Within GGA-PBEsol, monoclinic Sc6AlInN8 [P2, monoclinic] (remark: doubtful) is found to have an electron effective mass m* of 0.33 m_0.
rhombohedral SnBiSbTe4 [R3m, rhombohedral] was studied in r2SCAN+rVV10, where its ΔEf equals -0.22 eV atom⁻¹.
Within GGA-PBE, the (100) surface of InGaN2 [Pmn21] (8.5 Å film) is found to have a surface energy σ of 1.23 J/m^2.
monoclinic ordered PtGe0.5Si0.5 [P21/m, monoclinic] was studied in GGA-PBE, where its average volume per atom equals 16.2 Å^3/atom.
Within RPBE, hexagonal Pd6Si2Ge [P-6, hexagonal] (remark: doubtful: it includes the strain energy of another functional's geometry) is found to have a mixing energy relative to Pd2Ge and Pd2Si in the P-62m structure of -16.60 meV atom⁻¹.
Within PET-OMat-S (machine-learned potential), orthorhombic ordered Ge0.5Si0.5O2(100) [Cmmm, orthorhombic] (6.1 Å film) is found to have a surface energy σ of 0.78 J/m^2.
Within GGA-PBEsol, tetragonal ordered Ga0.8Al0.2As(100) [I-4, tetragonal] (4.5 Å film) is found to have a work function φ of 4.63 eV.
monoclinic Co4HfZrSi4 [C2/m, monoclinic] was studied in r²SCAN, where its density of states within about 0.2 eV of the Fermi energy equals 0.434 states/eV per atom.
Within PET-OMat-S+D3(BJ) (machine-learned potential), B substituting for Ge in alpha-quartz GeO2 [P3121] (1 in 9) is found to have a substitution energy of 0.51 eV.
The (11-20) surface of Al2NP [P3m1] (8.7 Å film) was studied in revPBE+D3(BJ), where its CBM depth below vacuum equals 3.92 eV.
Fe2CoPdNi4 [Pmmm] was studied in GGA-PBEsol, where its density of states within about 0.4 eV of the Fermi energy equals 0.815 states/eV per atom, its spin polarization near the Fermi level equals -55.90 % and its maximum site-projected spin moment equals 2.846 Bohr magnetons.
Within GGA-PBEsol, orthorhombic FeB(001) [Cmcm, orthorhombic] (10.3 Å film) (remark: doubtful: it includes the strain energy of another functional's geometry) is found to have a surface energy σ of 3.43 J/m^2.
The (010) surface of TaNb [Cmme] (4.7 Å film) was studied in GGA-PBE, where its surface energy σ equals 2.24 J/m^2.
orthorhombic Cs2TeBr3Cl3 [Fmm2, orthorhombic] was studied in PBE+D3(BJ), where its electron effective mass m* equals 0.52 m_0.
orthorhombic ordered Ga0.5Al0.5(100) [Cmmm, orthorhombic] (14.2 Å film) was studied in GGA-PBEsol, where its average nearest-neighbor distance ⟨dNN⟩ equals 2.856 angstrom, its slab thickness between the outermost nuclei equals 12.34 angstrom and its smallest interatomic separation equals 2.831 angstrom.
Within r²SCAN, monoclinic InGaB6N4P4 [Cm, monoclinic] (remark: doubtful: the cell and its end members may not have kept one structure) is found to have a mixing energy relative to GaB3N2P2 and InB3N2P2 in the Cm structure of 18.77 meV atom⁻¹.
orthorhombic BaSi2 was studied in GGA-PBE, where its cell parameter a equals 9.093 angstrom, its unit-cell edge length b equals 6.746 angstrom and its c-axis length equals 11.58 angstrom. As measured, it has a = 8.92, b = 6.75, c = 11.57 Å (diffraction, on the paper's own axes).
wurtzite MgO(10-10) [P63mc, hexagonal] (5.7 Å film) was studied in GGA-PBE, where its surface energy σ equals 1.25 J/m^2. Experiment gives MgO (Fm-3m) a mean surface energy of 1 J/m² (298 K).
tetragonal ordered Si0.5Ge0.5(100) [I-4m2, tetragonal] (3.9 Å film, hydrogen-capped) was studied in GGA-PBE, where its CBM depth below vacuum equals 2.91 eV.
monoclinic TiSiN2O [Cm, monoclinic] was studied in PBE+U, where its reciprocal of the direction-averaged inverse hole effective mass equals 1.549 m_0.
A neutral vacant tungsten site in hexagonal NbW2MoS8 [P-6m2, hexagonal] (36-atom cell, from the pure elements) was studied in PBE+D3(BJ), where its defect formation energy equals 6.01 eV.
Within HSE06, hexagonal-diamond Ge(10-10) (10.4 Å film, hydrogen-capped) is found to have a calculated Eg (direct) of 1.413 eV.
A 2D sheet of orthorhombic WMoSe3Te [Pmn21, orthorhombic] (1 layer) was studied in r2SCAN+rVV10 (remark: doubtful: it includes the strain energy of another functional's geometry), where its ΔEf equals -0.47 eV atom⁻¹.
A neutral Ti-on-Al antisite (next to 4 Al, 4 Co and 4 Ta) in TiTaCo3Al3 [P-4m2] (32-atom cell) was studied in GGA-PBEsol (remark: doubtful), where its M_tot per cell equals 1.665 Bohr magnetons and its maximum site-projected spin moment equals 0.589 Bohr magnetons.